Rh4SrP3 (space group P4/mmm)
functional: PBEsol
calculated band gap: 0.00 eV

La2Au (space group Immm)
functional: BEEF-vdW
calculated band gap: 0.00 eV

CdZnPb2As4 (space group I-4), on the lattice of MgZnPb2As4
functional: HISS
calculated band gap: 0.00 eV

YTi2N3 (space group I4/mmm), at 1.5 GPa
functional: LDA
calculated band gap: 0.00 eV

Zn2BeTe3 (space group P3m1)
functional: HSE06
calculated band gap: 2.74 eV

In4As2NP (space group Cm), +2% uniaxial strain along [001]
functional: PBEsol
calculated band gap: 0.00 eV

HfWS2Se2 (space group R3m)
functional: SCAN+rVV10
calculated band gap: 0.00 eV

Al2In3P3As2 (space group R3m)
functional: PBE0
calculated band gap: 2.11 eV

RhCsSe2 (space group P-3m1)
functional: HSE06
calculated band gap: 1.85 eV

Mn2GeS4 (space group I-42m)
functional: evGW@r2SCAN
calculated band gap: 3.45 eV

VPdPt2 (space group P4/mmm)
functional: rev-vdW-DF2
calculated band gap: 0.00 eV

Co2SiGe2 (space group P-3m1), at the lattice parameters of Co2GaGe2
functional: LDA
calculated band gap: 0.00 eV

AlCd2PN4 (space group Pmn2_1)
functional: HSE06
calculated band gap: 2.42 eV

Bi3Sb2Te (space group P-3m1)
functional: SCAN
calculated band gap: 0.00 eV

TaTlBa2O6 (space group Fm-3m), uniaxially strained by +0.8% along [001]
functional: GLLB-SC
calculated band gap: 4.19 eV

Cr2Mn3Al (space group P4/mmm), -1.5% biaxial strain in the (001) plane
functional: HSE06
calculated band gap: 0.00 eV

LuO2 (space group C2/m)
functional: HSE06
calculated band gap: 5.92 eV

L12 Rh3V, uniaxially strained by -1.2% along [001]
functional: PBEsol
calculated band gap: 0.00 eV

Na2MoF5 (space group P4/mmm)
functional: GW (G0W0@r2SCAN)
remark: not the ground state
calculated band gap: 4.19 eV

Be3ZnS2Se2 (space group R3m), -4.5% biaxial strain in the (0001) plane, other dimensions held
functional: HSE06
calculated band gap: 1.95 eV

GeSi2 (space group P3m1)
functional: PBEsol
calculated band gap: 0.34 eV

Al4P3As (space group P-4m2), (001) biaxial strain, ε = +1%
functional: PBEsol
calculated band gap: 1.29 eV

RuMoHf2 (space group P4/mmm)
functional: HSEsol
calculated band gap: 0.00 eV

ZnHg3STe3 (space group Amm2)
functional: HSE06
calculated band gap: 0.16 eV

anhydrite (CaSO4) (space group Cmcm)
functional: mTASK
calculated band gap: 9.37 eV

GaAgYCa (space group F-43m)
functional: HSE06
calculated band gap: 0.00 eV

Pd2ZrCeSb2 (space group C2/m), uniaxially strained by -3% along [11-20]
functional: r²SCAN
calculated band gap: 0.00 eV

AlIn4P5 (space group Imm2)
functional: SCAN
calculated band gap: 1.34 eV
experiment: Al0.2In0.8P (P63mc): band gap = 1.8 eV (nanostructure, 300 K, broad cathodoluminescence peak assigned to the shell)

In3VO4 (space group Imm2)
functional: HSE06
calculated band gap: 1.78 eV

ScAl4Sb4P (space group I-4)
functional: HISS
calculated band gap: 2.11 eV

Mo2Ta (space group P4/nmm)
functional: HISS
calculated band gap: 0.00 eV

Sn7S2Se2Te3 (space group R-3m)
functional: HSE12
calculated band gap: 0.00 eV